{"compound": "zinc-blende AlAs", "space_group": "F-43m", "system": "at 2 GPa", "method": "GGA-PBEsol", "a-axis length [angstrom]": 5.624, "theoretical density [g cm⁻³]": 3.804, "average distance from each atom to its closest neighbor [angstrom]": 2.435, "min. Al–1NN distance [angstrom]": 2.435, "maximum distance from Al to its first-shell neighbors [angstrom]": 2.435, "volumetric strain [%]": -2.590, "experiment": "AlAs (F-43m) at ambient pressure: a = 5.662 Å, density 3.79 g/cm³ (298 K)"}
{"compound": "calcium carbodiimide", "space_group": "R-3m", "method": "GGA-PBEsol", "a-axis length [angstrom]": 3.658, "cell length c [angstrom]": 14.77, "theoretical density [g cm⁻³]": 2.332, "average distance from each atom to its closest neighbor [angstrom]": 1.537, "experiment": "a = 3.68, c = 14.88 Å (F5_1 type), density 2.29 g/cm³ (hexagonal, 298 K)"}
{"compound": "normal spinel magnesium aluminium oxide", "system": "at p = 1.5 GPa", "method": "GGA-PBEsol", "a-axis length [angstrom]": 8.085, "theoretical density [g cm⁻³]": 3.576, "average distance from each atom to its closest neighbor [angstrom]": 1.922, "min. O–1NN distance [angstrom]": 1.919, "maximum distance from O to its first-shell neighbors [angstrom]": 1.938, "volumetric strain [%]": -0.764, "experiment": "MgAl2O4 (Fd-3m) at ambient pressure: density 3.58 g/cm³ (293 K); MgAl2O4 (face-centred cubic, Fd-3m) at ambient pressure: a = 8.083 Å"}
{"compound": "rutile germanium(IV) oxide", "space_group": "P42/mnm", "system": "biaxial ε∥ = +1.5%, (001) plane", "method": "GGA-PBEsol", "a-axis length [angstrom]": 4.488, "cell length c [angstrom]": 2.858, "theoretical density [g cm⁻³]": 6.037, "average distance from each atom to its closest neighbor [angstrom]": 1.880, "min. Ge–1NN distance [angstrom]": 1.880, "maximum distance from Ge to its first-shell neighbors [angstrom]": 1.952, "experiment": "unstrained GeO2 (rutile, P42/mnm): a = 4.403, c = 2.866 Å; unstrained GeO2 (tetragonal, P42/mnm): density 6.24 g/cm³"}
{"compound": "Hf2TiC3 (hafnium titanium carbide)", "space_group": "P-3m1", "method": "GGA-PBEsol", "a-axis length [angstrom]": 3.194, "cell length c [angstrom]": 7.785, "theoretical density [g cm⁻³]": 10.64, "average distance from each atom to its closest neighbor [angstrom]": 2.243}
{"compound": "fcc platinum", "method": "GGA-PBEsol", "a-axis length [angstrom]": 3.918, "theoretical density [g cm⁻³]": 21.54, "average distance from each atom to its closest neighbor [angstrom]": 2.770, "min. Pt–1NN distance [angstrom]": 2.770, "maximum distance from Pt to its first-shell neighbors [angstrom]": 2.770, "experiment": "a = 3.915 Å (fcc, 291 K), density 21.45 g/cm³ (native platinum)"}
{"compound": "B1 zirconium(IV) carbide", "method": "GGA-PBEsol", "a-axis length [angstrom]": 4.671, "theoretical density [g cm⁻³]": 6.727, "average distance from each atom to its closest neighbor [angstrom]": 2.336, "experiment": "a = 4.693 Å (fcc), density 6730 kg/m³, or 6.73 g/cm³"}
{"compound": "3C-SiC", "space_group": "F-43m", "method": "GGA-PBEsol", "a-axis length [angstrom]": 4.356, "theoretical density [g cm⁻³]": 3.222, "average distance from each atom to its closest neighbor [angstrom]": 1.886, "min. C–1NN distance [angstrom]": 1.886, "maximum distance from C to its first-shell neighbors [angstrom]": 1.886, "experiment": "a = 4.36 Å (β (cubic)), density 3.2 g/cm³ (cubic, 298 K)"}
{"compound": "CdZnSe2", "space_group": "P-4m2", "method": "GGA-PBEsol", "a-axis length [angstrom]": 4.124, "cell length c [angstrom]": 5.916, "theoretical density [g cm⁻³]": 5.541, "average distance from each atom to its closest neighbor [angstrom]": 2.500}
{"compound": "yttrium hypocarbide", "space_group": "R-3m", "system": "at p = 6 GPa", "method": "GGA-PBEsol", "a-axis length [angstrom]": 3.482, "cell length c [angstrom]": 17.58, "theoretical density [g cm⁻³]": 5.120, "average distance from each atom to its closest neighbor [angstrom]": 2.412, "min. C–1NN distance [angstrom]": 2.412, "maximum distance from C to its first-shell neighbors [angstrom]": 2.412, "experiment": "Y2C (R-3m) at ambient pressure: a = 3.616, c = 17.965 Å"}
{"compound": "beryllium", "space_group": "P63/mmc", "method": "GGA-PBEsol", "a-axis length [angstrom]": 2.259, "cell length c [angstrom]": 3.548, "theoretical density [g cm⁻³]": 1.909, "average distance from each atom to its closest neighbor [angstrom]": 2.202, "experiment": "a = 2.286, c = 3.583 Å (hcp, 291 K), density 1848 kg/m³ (standard conditions)"}
{"compound": "Al2PAs", "space_group": "P3m1", "system": "biaxial ε∥ = -2.4%, (11-20) plane", "method": "GGA-PBEsol", "a-axis length [angstrom]": 3.882, "cell length c [angstrom]": 6.308, "theoretical density [g cm⁻³]": 3.158, "average distance from each atom to its closest neighbor [angstrom]": 2.363, "min. P–1NN distance [angstrom]": 2.345, "maximum distance from P to its first-shell neighbors [angstrom]": 2.381}
{"compound": "zinc-blende beryllium telluride", "system": "at p = 4 GPa", "method": "GGA-PBEsol", "a-axis length [angstrom]": 5.503, "theoretical density [g cm⁻³]": 5.445, "average distance from each atom to its closest neighbor [angstrom]": 2.383, "min. Be–1NN distance [angstrom]": 2.383, "maximum distance from Be to its first-shell neighbors [angstrom]": 2.383, "volumetric strain [%]": -5.725, "experiment": "BeTe (F-43m) at ambient pressure: density 5.09 g/cm³; BeTe (sphalerite, F-43m) at ambient pressure: a = 5.626 Å (298 K)"}
{"compound": "K2PdC2 (potassium palladium carbide)", "space_group": "P-3m1", "system": "under uniaxial strain of +0.5% in the [0001] direction", "method": "GGA-PBEsol", "a-axis length [angstrom]": 5.087, "cell length c [angstrom]": 5.251, "theoretical density [g cm⁻³]": 2.944, "average distance from each atom to its closest neighbor [angstrom]": 2.100, "min. Pd–1NN distance [angstrom]": 1.989, "maximum distance from Pd to its first-shell neighbors [angstrom]": 1.989, "experiment": "unstrained K2PdC2 (P-3m1): a = 5.109 Å (295 K, synchrotron powder diffraction)"}
{"compound": "Li-Pt-Ga compound LiPtGa2", "space_group": "Fm-3m", "method": "GGA-PBEsol", "a-axis length [angstrom]": 6.087, "theoretical density [g cm⁻³]": 10.06, "average distance from each atom to its closest neighbor [angstrom]": 2.636, "experiment": "a = 6.055 Å (filled CaF2 type)"}
{"compound": "CuAu-ordered Ga2PAs", "system": "biaxial ε∥ = -3%, (001) plane", "method": "GGA-PBEsol", "a-axis length [angstrom]": 3.804, "cell length c [angstrom]": 5.692, "theoretical density [g cm⁻³]": 4.945, "average distance from each atom to its closest neighbor [angstrom]": 2.360, "min. As–1NN distance [angstrom]": 2.407, "maximum distance from As to its first-shell neighbors [angstrom]": 2.407}